{"compound": "TiZr2C2", "space_group": "Immm, orthorhombic", "method": "DFT-PBEsol", "mean atomic volume [Å^3/atom]": 14.0}
{"compound": "NaPb2GaO4", "space_group": "I-42m", "method": "DFT (LDA)", "formation enthalpy [eV/atom]": -1.50}
{"compound": "La2Ag3Al", "space_group": "Fmmm", "method": "DFT (r2SCAN)", "formation enthalpy [eV/atom]": -0.33}
{"compound": "Ti2CoPd", "space_group": "P4/mmm, tetragonal", "method": "EAM (force field)", "lowest zone-center optical phonon frequency (negative if imaginary) [cm⁻¹]": 117.1}
{"compound": "AgIn2AsSe2", "space_group": "I-4m2, tetragonal", "method": "DFT-PBEsol", "formation enthalpy [eV/atom]": -0.30}
{"compound": "Sr2In2O2S3", "space_group": "C2/m", "method": "DFT (r2SCAN)", "mean atomic volume [Å^3/atom]": 21.2}
{"compound": "Hg3MgS2Se2", "space_group": "Cmm2, orthorhombic", "method": "TM", "median optical excitation energy [eV]": 3.390}
{"compound": "cadmium zirconate", "space_group": "Pnma, orthorhombic", "method": "DFT (r2SCAN)", "θD^el [K]": 491.4}
{"compound": "La2MoO6", "space_group": "I-42m, tetragonal", "method": "PET-OMAD-S (machine-learned potential)", "mean atomic volume [Å^3/atom]": 16.9, "measured": "volume = 14.85 Å³/atom (diffraction)"}
{"compound": "Hf2IrPtCu2Al2", "space_group": "Pmmm, orthorhombic", "method": "DFT-PBEsol", "mean atomic volume [Å^3/atom]": 15.3}
{"compound": "Sc3AsS3", "space_group": "P21/m", "method": "DFT (r2SCAN)", "mean atomic volume [Å^3/atom]": 20.5}
{"compound": "Ba2SrFeO6", "space_group": "I4/m, tetragonal", "method": "r2SCAN+SOC", "density of states within about 0.2 eV of the Fermi energy [states/eV per atom]": 0.469, "maximum site-projected spin moment [Bohr magnetons]": 2.478, "largest orbital moment magnitude on any atom [Bohr magnetons]": 0.004}
{"compound": "K5AgO2Se", "space_group": "P4/mmm, tetragonal", "system": "uniaxially strained by +2% along [001], zero transverse strain", "method": "DFT (r2SCAN)", "remark": "doubtful", "reciprocal of the direction-averaged inverse hole effective mass [m_e]": 2.394}
{"compound": "MoVPt2S8", "space_group": "P2, monoclinic", "method": "rev-vdW-DF2", "magnetization M [μ_B/atom]": 0.06}
{"compound": "Nb15Co", "space_group": "Cmmm, orthorhombic", "system": "uniaxially strained by -1.6% along [010]", "method": "DFT-PBEsol", "density of states within about 0.4 eV of the Fermi energy [states/eV per atom]": 1.173, "energy relative to the unstrained structure [meV/atom]": 1.382, "σ (uniaxial, tension positive) [GPa]": -1.461}
{"compound": "Au2CdGeS4", "space_group": "Pmn21, orthorhombic", "system": "biaxially strained by +0.8% in the (100) plane", "method": "DFT (r2SCAN)", "maximum first-shell Cd–neighbour separation r_max [Å]": 2.998, "strain perpendicular to the (100) plane [%]": -0.519}